DFT results

[r²SCAN] BaFeLa2 (R-3m, no. 166): elastic stiffness coefficient c44 = 5.20 GPa
[PBEsol] Ag2CuRbSe2 (C2/m, no. 12): aggregate shear-wave velocity VS = 1.341 km s⁻¹, θD from elastic constants = 144.8 K
[r²SCAN] C10HgMn2O10 (P-1, no. 2), at 1.5 GPa: hole effective mass mh* harmonically averaged over directions = 3.203 m_0
[mBEEF] Fe3LaO9Sr2 (P-3m1, no. 164): net magnetization = 0.80 μB per atom
[PBEsol+DMFT] Co2Ag3 (R-3m): calculated electronic band gap = 0.00 eV
[PBEsol] AuNi9Sb2 (P4/mmm, no. 123): DOS within ~0.4 eV of EF = 1.171 states/eV per atom, spin polarisation near the Fermi level = -4.43 %, largest atomic spin magnetic moment = 0.133 Bohr magnetons
[vdW-DF-C09] GaIrLiNb (F-43m, no. 216): electron effective mass m* = 0.27 m_0
[PBEsol] LaYAsSb (R3m): formation enthalpy = -1.38 eV per atom
[PBEsol+SOC] BiCa2O6Os (R-3, no. 148), -3% biaxial strain in the (0001) plane: largest atomic spin magnetic moment = 1.677 Bohr magnetons, maximum magnitude of the site-projected orbital moment = 0.098 Bohr magnetons
[MACE-MPA-0 (machine-learned potential)] InO4Ru (P21/c, no. 14): volume per atom = 12.1 Å3/atom
[r²SCAN] Ca4N4Ti (P-1, no. 2), -2% uniaxial strain along [001]: a-axis lattice constant = 6.002 Å, length of lattice vector b = 6.068 Å, lattice constant c = 8.795 Å, ρ = 3.110 g/cm³, average distance from each atom to its closest neighbor = 2.145 Å, shortest Ti–neighbor distance in the first coordination shell = 1.933 Å; vs measured: Ca4N4Ti (P-1): a = 5.976, b = 6.013, c = 8.988 Å (crystal structure determination, on the paper's own axes)
[GAM] NaMnAs2 (I4/mmm), at 1.5 GPa: net magnetization = 0.00 μB per atom